Computed values

compound; space group; case; theory; remark; calculated bandgap [eV]; observed
GaN; -; sheet; HSE06@PBE; -; 3.7; -
ordered W0.5Mo0.5O3; P4mm; (001) in-plane biaxial strain of -0.8%; PBEsol; -; 0.1; -
CuBiSrSe3; Cmcm; -; HSE06; -; 1.9; -
Au2Ba3; R-3; +2% biaxial (0001) strain at constant perpendicular cell length; PBE+D3; -; 0.0; -
In4PAsSb2; Cm; (001) in-plane biaxial strain of +2%; PBE+D3(BJ); -; 0.0; -
HgSeWO6; P-42_1m; -; PBE0@PBE; -; 4.5; -
Y4LaN5; R-3m; +2% biaxial (0001) strain at constant perpendicular cell length; HSE06; -; 1.0; -
PdLi2O2; Immm; -; r2SCAN; -; 1.6; -
Pd3Ti3GeSi2; P-62m; -; LDA; -; 0.0; -
SbSI; P2_1/m; uniaxial [100] strain of -1.5%; PBE+D3(BJ); doubtful: the cells may differ in a second way, such as a distortion that only some of them made, so their differences needn't come from the stated change; 1.3; unstrained SbSI (Pnma): band gap 1.9 eV (powder, room-temperature diffuse reflectance)
Ti2SnPb3O9; P4mm; -1.5% biaxial (001) strain at constant perpendicular cell length; PBEsol; -; 1.6; -
CdGe2I6; P-3m1; (0001) in-plane biaxial strain of +2%; PBE0@PBE; -; 3.3; -